Calculated properties

crystal; space group; theory; computed band gap Eg [eV]; lab value
SnSe2; Fd-3m, no. 227; QSGW; 1.4; SnSe2 (phase not stated): band gap = 1.0 eV (indirect, bulk)
BaB2O4; R-3c; r²SCAN; 5.1; BaB2O4 (R3c): optical gap = 6.43 eV
Ti5Si3Te; P21/c, no. 14; r²SCAN; 0.0; -
Zn2(NH2)F3; P21/m, no. 11; HSE; 4.8; -
MoB2S4; P3m1; HSE; 1.9; -
KNa11Rh6F36; P321, no. 150; HSE; 2.4; -
CuIn2PS2; I-4m2, no. 119; HSE06 with spin-orbit coupling; 1.0; -
Li3LaN2; I-42d, no. 122; HSE; 2.7; -
Hf29TiO32N18; Cm, no. 8; HSE; 1.3; -
Cd2AlSbO6; P21/c, no. 14; HSE; 3.4; -
Be2W3P4N12; Cmcm; HSE; 3.2; -
Au2Ti5N4; R-3m, no. 166; r²SCAN; 0.0; -